We ran PBEsol on a (11-20) slab of carborundum in R-3m (7.7 Å film) and found that its work function φ is 4.90 eV. Measurements on SiC (phase not stated) find a work function of 3.5 eV (thermionic emission).
When orthorhombic disilver sulfate is calculated with B3LYP, the computed energy band gap is 3.30 eV. When it is measured, the band gap is 3.86 eV (orthorhombic, powder, 300 K, UV-vis-NIR diffuse reflectance).
When MgSn₂GeO₄ in Pm is calculated with HSE06, the computed largest gap near EF is 1.824 eV and the computed HOMO-LUMO energy gap ΔEHL is 1.824 eV.
When P substituting for Ge (next to 3 Ge and 1 Si) in Ge3Si in P2/m (1 in 24) is calculated with LDA (remark: doubtful: it includes the strain energy of another functional's geometry), the energy of substitution is 0.30 eV.
We ran r2SCAN on a (100) slab of NaAlSi in P4/nmm (16.4 Å film) and found that its E_vac − E_VBM is 3.45 eV.
When a (110) film of InAs (about 11 Å thick, with Sb for the outermost As) is calculated with SCAN, the EA is 4.03 eV.
When a (110) slab of Pb₂TeS in P4/mmm (9.4 Å film) is calculated with PBEsol, the E_vac − E_VBM is 4.27 eV.
When the (110) surface of La3PTe2 in I4/mmm (12.7 Å film) is calculated with PBEsol, the work function φ is 2.94 eV.
We ran PBEsol on C substituting for N (next to 3 Mo and 3 Nb) in Nb2MoN3 in P-6m2 (1 in 12) and found that its density of electronic states g(E) within roughly 0.4 eV on either side of the Fermi level is 0.245 states/eV per atom.
We ran optB88-vdW on a (11-20) slab of delafossite silver indium oxide (4.9 Å film) (remark: doubtful: it includes the strain energy of another functional's geometry) and found that its surface energy γ is 1.16 J/m2.
When a (11-20) slab of PbCdSTe in R3m (6.4 Å film) is calculated with PBEsol, the EA is 3.29 eV.
When a neutral Zn monovacancy (V_Zn) (site 2 of 3) in Zn₃InAlO₆ in R3m (33-atom cell, from the pure elements) is calculated with MACE-MPA-0 (machine-learned potential), the defect formation energy is 5.22 eV.
We ran r2SCAN on the (110) surface of zircon-type LuVO4 in I41/amd (10.0 Å film) and found that its E_vac − E_VBM is 7.93 eV.
We ran PBE on the (110) surface of W in Im-3m (11.3 Å film) and found that its work function φ is 4.78 eV. Experiment gives it a work function of 5.25 eV ((110) face, clean surface).
We ran PBEsol on YCu₂Ge₂ in I4/mmm and found that its ΔEf is -0.57 eV/atom.
We ran BLYP on Cd on the Sn site (Cd_Sn) in Ni₄AuCuSn₂ in R-3m (1 in 8) (remark: doubtful: it includes the strain energy of another functional's geometry) and found that its energy of substitution is 0.18 eV.
We ran PBE+D3(BJ) on Bi₂As₂Se₃Te₃ in Pm and found that its theoretical density is 7.102 g/cm3, its mean distance to the closest neighbouring atom is 2.807 Å, its unit-cell parameter a is 7.157 Å, its length of lattice vector b is 4.089 Å, its c is 9.798 Å and its lattice parameter β (conventional cell) is 104.5 °.
When a (110) slab of mercury(II) telluride in F-43m (4.7 Å film) is calculated with HSEsol, the computed energy band gap is 1.90 eV. In experiments on bulk HgTe (F-43m), the band gap is 0.0 eV (300 K).
We ran PBE on a (0001) slab of Zr₃N₂ in R-3c (5.2 Å film) and found that its work function φ is 4.44 eV.
We ran HSE06 on the (010) surface of RuAs4 in P21/c (7.6 Å film) and found that its E_vac − E_VBM is 5.06 eV.
We ran RPBE on VNbC₂ in P-6m2 and found that its density of electronic states g(E) within roughly 0.2 eV on either side of the Fermi level is 0.746 states/eV per atom, its mean magnitude of the group velocity on the Fermi surface is 2.999 10⁵ m/s, its spin polarization P close to the Fermi level is 4.79 % and its maximum site-projected spin moment is 0.396 μ_B.
When a (010) slab of scotlandite (lead sulphite) (5.3 Å film) is calculated with PBEsol, the surface energy γ is 0.30 J/m2.
When a (110) slab of TiTaO₄ in I4₁md (7.1 Å film) is calculated with r2SCAN (remark: doubtful), the density of electronic states g(E) within roughly 0.2 eV on either side of the Fermi level is 0.164 states/eV per atom and the spin polarization P close to the Fermi level is 69.96 %.
We ran PBEsol on Ga₂AsN in Cm and found that its cell volume per atom is 16.1 A^3/atom.
We ran PBEsol on a neutral C monovacancy (V_C) in Nb₂WCN₂ in P3m1 (24-atom cell) and found that its density of electronic states g(E) within roughly 0.4 eV on either side of the Fermi level is 0.358 states/eV per atom.
When wurtzite cadmium monosulfide in P6₃mc is calculated with PBEsol, the cell volume per atom is 24.8 A^3/atom. Experimentally, it has a volume of 25.12 Å³/atom (diffraction).
We ran LDA on a neutral Sn monovacancy (V_Sn) in SnSi₅C₆ in P3m1 (48-atom cell) (remark: doubtful: the moment doesn't fit the electron count, so bands are partly filled on this k-mesh) and found that its M_tot per cell is 1.123 μ_B and its maximum site-projected spin moment is 0.212 μ_B.
We ran PBEsol on the (11-20) surface of ZrTaNb2N4 in P3m1 (6.0 Å film) and found that its work function φ is 3.89 eV.
We ran optB88-vdW on a (010) slab of PdIn₂ in I4/mmm (5.5 Å film) and found that its surface energy γ is 0.75 J/m2.
When Al on the Pb site (Al_Pb) (4-fold site) in lead hafnium oxide in Pbam (1 in 8) is calculated with PBE (remark: doubtful: it includes the strain energy of another functional's geometry), the energy of substitution is -0.61 eV.
When a neutral Li monovacancy (V_Li) in α-lithium aluminium oxide (64-atom cell, from the pure elements) is calculated with PBEsol, the defect formation energy is 5.00 eV.
When WC-type niobium(III) nitride is calculated with PBEsol, the density of electronic states g(E) within roughly 0.4 eV on either side of the Fermi level is 0.134 states/eV per atom.